Simulation summary

WMoS3Te [Imm2], neutral Mo vacancy (site 1 of 2), 24-atom cell by PBEsol -> net magnetic moment of the simulation cell (spin only) 0.000 Bohr magnetons, maximum local spin moment 0.000 Bohr magnetons
calcium wolframate [I41/a, no. 88], (001) surface plane, 5.8 Å slab by PET-OMAD-S (machine-learned potential) -> specific surface energy 0.45 J m-2
Ga2AlAs3 [Imm2, no. 44] by HSE06@PBE -> calculated energy band gap 1.39 eV
Sn4Ge3 [C2/m, no. 12] by PBE -> shortest nearest-neighbor distance 2.862 Å
CuTiGe [Cmcm, no. 63] by PET-MAD-S 1.6 (machine-learned potential) -> mean atomic volume 14.5 Å³ per atom
In6AlGaP8 [Pm, no. 6] by PBE+D3 (remark: doubtful: it includes the strain energy of another functional's geometry) -> mixing energy relative to In3AlP4 and In3GaP4 in the R3m structure 0.366 meV per atom
pyrite-type palladium diselenide, P replacing Se (P_Se), 1/16 substitution by LDA -> density of electronic states g(E) within roughly 0.4 eV on either side of the Fermi level 0.544 states/eV per atom
Ga2Al3As2SbP2 [Cm, no. 8] by LDA (remark: doubtful) -> electron effective mass m* 0.36 m_e
SnSTe [P3m1, no. 156] by r²SCAN+D3(BJ) -> enthalpy of formation -0.26 eV atom⁻¹
HfTaC2 [R-3m, no. 166], W replacing Ta (W_Ta), 14.3% W doping by PBE -> a-axis length 3.209 Å, lattice constant c 15.80 Å, avg. dopant–NN distance (6 neighbors) 2.236 Å, volume change per atom -0.583 %
MgCd3Zn2O6 [P3m1] by HSE06+D3(BJ)-ATM -> calculated energy band gap 1.83 eV
cuprite (red copper oxide), (111) surface plane, 12.4 Å slab by HSE03 -> ionization energy 5.52 eV [experimental value: ionisation energy = 5.78 eV ((111) face, 90 K, 6 eV laser photoemission)]
ZnSiO3 [C2/m], (100) surface, 5.9 Å film by PBE -> E_vac − E_CBM 4.05 eV
BeTeO4 [I-4, no. 82], B replacing Be (B_Be), 1/5 substitution by PBEsol -> substitution energy 0.91 eV
barium zirconium oxide [R-3m, no. 166], Bi replacing Zr (Bi_Zr), 14.3% Bi-doped, under -2% (111) epitaxial strain by HSE06@PBE -> calculated largest spacing between adjacent energy levels near the Fermi level 2.035 eV, calculated energy separation between the highest filled and lowest empty states 1.154 eV, net magnetic moment of the simulation cell (spin only) 1 Bohr magnetons, maximum local spin moment 0.204 Bohr magnetons [experimental value: undoped BaZrO3 (cubic perovskite, Pm-3m): band gap = 4.8 eV (powder, UV-visible spectroscopy)]
BN [P-6m2], Si substituting for B (site 1 of 2), 1 in 18 by PET-OMat-S (machine-learned potential) (remark: doubtful: it includes the strain energy of another functional's geometry) -> substitution energy 3.25 eV
GeSi2N4 [P21/m, no. 11], (010) surface plane, 5.9 Å slab by PBEsol -> E_vac − E_CBM 4.65 eV
NaCl-type rubidium bromide, (110) surface plane, 9.7 Å slab by PBEsol -> specific surface energy 0.21 J m-2
SrTiO2Se [P4mm, no. 99], neutral O vacancy (V_O), supercell size: 30 atoms by PBEsol (remark: doubtful: the moment doesn't fit the electron count, so bands are partly filled on this k-mesh) -> net magnetic moment of the simulation cell (spin only) 1.487 Bohr magnetons, maximum local spin moment 0.172 Bohr magnetons
Ba2PCl [R-3m, no. 166], O replacing Cl (O_Cl), 25% O doping by PBEsol -> a-axis length 4.564 Å, lattice constant c 21.96 Å, avg. dopant–NN distance (6 neighbors) 3.166 Å, volume change per atom -3.688 %
TiCrSe2 [P-3m1] by MACE-MPA-0 (machine-learned potential) -> enthalpy of formation -0.70 eV atom⁻¹
B3BiAsSb [P3m1, no. 156], (11-20) surface plane, 3.7 Å slab by PBEsol -> specific surface energy 0.88 J m-2
AuCuSn2 [P-3m1, no. 164] by PBEsol -> lowest optical phonon frequency at Γ (imaginary shown as negative) 84.29 cm-1
GaSn [I-4m2, no. 119] by PET-OMat-S (machine-learned potential) -> enthalpy of formation 0.04 eV atom⁻¹
TiSSe [P3m1, no. 156], neutral Se vacancy (V_Se), supercell size: 27 atoms by PBE+D3(BJ) -> average outward displacement of the defect's nearest neighbors 0.266 Å, max. displacement of host atoms 0.269 Å
Mg2ZnO3 [C2/c, no. 15], In replacing Zn (In_Zn), 1/6 substitution by PBE -> substitution energy 2.10 eV
Fe2CoNi [P4/mmm, no. 123] by PBEsol (remark: doubtful: it includes the strain energy of another functional's geometry) -> enthalpy of formation 0.04 eV atom⁻¹
AgAuO [Cmme, no. 67], neutral antisite Au on the Ag sublattice (Au_Ag), 24-atom cell, chemical potentials of the pure elements by PBE (remark: doubtful: it includes the strain energy of another functional's geometry) -> formation energy E_f 0.41 eV
hafnium titanate [P21/m, no. 11], neutral Ti vacancy (V_Ti), 24-atom cell, chemical potentials of the pure elements by PBE -> formation energy E_f 12.01 eV
Tl2SrPbI6 [C2/m, no. 12] by AM05 -> electron effective mass m* 0.35 m_e
A15 trichromium silicide, vanadium replacing Cr, 1/24 substitution by LAK (remark: doubtful: it includes the strain energy of another functional's geometry) -> substitution energy -0.95 eV
TiSn2S6 [P-3m1, no. 164] by PBE+D3(BJ) -> calculated largest spacing between adjacent energy levels near the Fermi level 0.390 eV, calculated energy separation between the highest filled and lowest empty states 0.390 eV